Calculated properties

Formula & Symmetry & expt. & Method & E$_f$ [eV atom⁻¹] \\
\hline
tetragonal Au$_6$CaSi$_2$ & I4/mmm, #139 & - & r2SCAN meta-GGA & -0.3 \\
monoclinic BeK$_2$S$_2$ & P2$_1$/c, #14 & - & r2SCAN meta-GGA & -1.3 \\
monoclinic CsNa$_3$N$_{12}$ & C2/m, #12 & - & r2SCAN meta-GGA & -0.1 \\
orthorhombic Au$_3$Br$_2$ & Cmcm, #63 & - & r2SCAN+D4 & 0.0 \\
AgVP2S6 & P2/c & - & r2SCAN meta-GGA & -0.5 \\
CsTaCl6 & C2/c & CsTaCl6 (phase not stated): formation enthalpy -1410 kJ/mol (single crystal, 298 K) & r2SCAN meta-GGA & -1.9 \\
LiTh2N3 & R-3m & - & r2SCAN meta-GGA & -1.5 \\
tetragonal P & I4/mmm, #139 & P (red, triclinic): formation enthalpy -17.6 kJ/mol (298 K) & optB86b-vdW & 0.1 \\
rhombohedral Fe$_4$N$_3$ & R$\bar{3}$m, #166 & - & r2SCAN meta-GGA & 0.0 \\
tetragonal CdCu$_2$Sm$_2$ & P4/mbm, #127 & - & r2SCAN meta-GGA & -0.3 \\
monoclinic TaOCl$_2$ & C2/m, #12 & TaOCl2 (phase not stated): formation enthalpy -188 kcal/mol & r2SCAN+rVV10 & -2.2 \\
trigonal NiK$_2$C$_2$ & P$\bar{3}$m1, #164 & - & r2SCAN+rVV10 & 0.1 \\
Ti5Rh6Sn6 & R-3m & - & r2SCAN meta-GGA & -0.7 \\
monoclinic IrSiS & P2$_1$/c, #14 & - & r2SCAN+rVV10 & -0.6 \\
tetragonal AlAuSe$_2$ & P4$_2$/m, #84 & - & HSEsol & -0.6 \\
orthorhombic MoCl$_3$ & Pmmn, #59 & MoCl3 (phase not stated): formation enthalpy -392.9 kJ/mol (298 K) & r2SCAN meta-GGA & -1.2 \\
monoclinic CoNiLa$_2$O$_6$ & P2$_1$/c, #14 & - & r2SCAN+U & -2.5 \\
tetragonal HgAg$_2$SiTe$_4$ & I$\bar{4}$2m, #121 & - & r2SCAN+rVV10 & -0.1 \\
cubic PtMg & P2$_1$3, #198 & formation enthalpy -157 kJ/mol (give or take 0.022, at 298 K, by solution calorimetry) & DFT (PBE) & -0.7 \\
monoclinic BaK$_2$O$_2$ & C2/c, #15 & - & HSE06 hybrid DFT & -1.6 \\
rhombohedral Rh$_3$U$_2$Si & R$\bar{3}$m, #166 & - & DFT (PBE) & -0.7 \\
monoclinic CrPS$_4$ & C2/m, #12 & - & DFT (PBE) & -0.4 \\
orthorhombic ZnLiN & Pnma, #62 & ZnLiN (F-43m): formation enthalpy -137 kJ/mol (powder, high-temperature oxide melt drop solution calorimetry) & HSE06 hybrid DFT & -0.3 \\
FeSi-type CoSi & - & formation enthalpy -95 kJ/mol (give or take 0.021, at 298 K, by Knudsen effusion mass spectrometry) & r2SCAN meta-GGA & -0.5 \\
rhombohedral SnCoO$_3$ & R$\bar{3}$, #148 & - & r2SCAN+U & -1.6 \\
tetragonal Pd$_2$Co$_2$Re & I4/mmm, #139 & - & r2SCAN meta-GGA & 0.1 \\
tetragonal Ba$_2$H$_2$Te & I4/mmm, #139 & - & r2SCAN+rVV10 & -1.2 \\
hexagonal MgRbCl$_3$ & P6$_3$/mmc, #194 & - & r2SCAN+rVV10 & -2.3 \\
Mg2NiMnO4 & Cc & - & r2SCAN+U & -2.3 \\
RbBeNbO4 & I-4 & - & HSE06 hybrid DFT & -2.6 \\
monoclinic Mo$_{20}$La$_3$Na$_3$S$_{46}$ & Pm, #6 & - & r2SCAN+rVV10 & -1.1 \\
hexagonal Zr$_2$As & P6$_3$/mmc, #194 & - & r2SCAN meta-GGA & -0.7 \\